DFT results

1. Ga2S2Se (#44), (100) surface plane, 7.5 Å thick: LDA IP 6.10 eV
2. Mo3ReS8 (#25), In_{Mo} defect (site 3 of 3), sublattice concentration 1/6: PBE+D3(BJ) energy of substitution 5.08 eV
3. vacancy-ordered double perovskite Cs2PtBr6: PBE ΔEf -1.16 eV/atom
4. ordered Sn0.125Si0.875C (#6): GFN1-xTB (tight binding) K0 198 GPa
5. wurtzite HgS, (11-20) surface plane, 4.2 Å thick: PBE IP 5.61 eV [measured: HgS (phase not stated): ionisation energy = 5.9 eV (photoelectric threshold)]
6. ZrSnSSe3, sheet: LDA work function Φ 6.03 eV
7. MnAu2 (#139): LDA atomic volume 15.6 A^3/atom
8. trirutile-type MgTa2O6, Mo_{Ta} defect, sublattice concentration 1/8: PBEsol+U cell spin magnetic moment 1 μB, largest on-site spin moment 0.778 μB
9. AuAlC2N4 (#12): PET-OMat-S (machine-learned potential) K0 88 GPa
10. CoAl (#166), (10-10) surface plane, 5.4 Å thick: revPBE work function Φ 3.93 eV
11. InTaS2Se2 (P21/c): PBE (remark: doubtful: the average over energy may be far from the value at the Fermi level itself, and can even change the other way) DOS within ~0.4 eV of EF 0.329 states/eV per atom
12. LiMgPtSn (#216), V_{Li}^× defect, 32-atom supercell, elemental reference states: RPBE (remark: doubtful: it includes the strain energy of another functional's geometry) defect formation enthalpy ΔHf 0.24 eV
13. ordered Mo0.5W0.5S2 (#12): HSE06 calculated bandgap 1.34 eV [measured: Mo0.5W0.5S2 (alloy, P63/mmc): band gap = 1.4 eV (photoluminescence at ambient conditions)]
14. Zr3NbC4 (#166), Nb_{Zr}^× defect (site 2 of 2), 32-atom supercell, elemental reference states: PBEsol (remark: doubtful: it includes the strain energy of another functional's geometry) defect formation enthalpy ΔHf 0.61 eV
15. AlPO4 (I-4), (100) surface, 10.1 Å film: PBEsol IP 8.39 eV
16. InSb, (110) surface plane, 9.2 Å thick: PBEsol IP 4.58 eV [measured: ionisation energy = 4.77 eV (single crystal, (110) face, 300 K, p-type, 5e14 cm-3, photoelectric emission)]
17. FeMnSSe (R3m), (11-20) surface, 5.2 Å film: r2SCAN work function Φ 4.32 eV
18. Cs2FI (P4/mbm), (100) surface, 17.4 Å film: vdW-DF-C09 IP 2.91 eV
19. Al2CO (#187), (11-20) surface plane, 8.7 Å thick: HSE06@PBE IP 5.72 eV
20. rocksalt CsCl, (110) surface plane, 12.5 Å thick: WC surface energy 0.23 J/m2
21. Sb6SSe4Te4, Si substituting for Sb (site 3 of 4) in a sheet, 16.7% Si: PBEsol+D3 (remark: doubtful) cell spin magnetic moment 0.220 μB, largest on-site spin moment 0.030 μB
22. ordered Sn0.5Ge0.5 (#51), (100) surface plane, H-terminated 8.6 Å slab: LDA calculated bandgap 0.55 eV
23. Al2SbP (P-4m2): r2SCAN CBM effective mass 0.27 m_e
24. InTe (#194): LDA (remark: doubtful: it includes the strain energy of another functional's geometry) ΔEf -0.27 eV/atom [measured: InTe (I4/mcm): formation enthalpy = -17.2 kcal/mol (298 K)]
25. TiO2(B) (#12), (110) surface plane, 10.7 Å thick: HSEsol calculated bandgap 4.26 eV [measured: TiO2 (TiO2 (B), C2/m): band gap = 3.0 eV (n-type)]
26. NbWCN (P3m1), (11-20) surface, 7.3 Å film: r2SCAN average nearest-neighbor distance 2.109 angstrom, slab thickness d between the centres of the outermost atoms 5.807 angstrom, minimum nearest-neighbour distance 2.007 angstrom
27. Li2VAlO4 (P2/m), neutral Li-on-Al antisite, 32-atom cell: PBE mean outward relaxation of the nearest neighbours around the defect 0.144 angstrom, maximum displacement of a host atom from its unrelaxed position 0.173 angstrom
28. PbWO4 (#15), O_{i}^× defect, supercell of 24 atoms: HSE06 calculated widest DOS gap near the Fermi level EF 2.056 eV, calculated energy gap between occupied and unoccupied states 1.475 eV [measured: undoped PbWO4 (I41/a): optical gap = 3.8 eV (Urbach fit of room-temperature absorption edge)]
29. MoSSe (#187), substitutional vanadium on the Mo site (next to 6 S), sublattice concentration 1/8: r2SCAN+D3(BJ) energy of substitution -0.11 eV
30. BIn3Sb2As2 (Amm2): PET-OMAD-S (machine-learned potential) ΔEf 0.14 eV/atom
31. ordered In0.5Ga0.5Se (#164), sheet, N = 4 layers: HSE06@PBE electron affinity χ 4.47 eV
32. ordered Si0.25Ge0.75 (#156), (11-20) surface plane, H-terminated 8.0 Å slab: PBEsol electron affinity χ 3.17 eV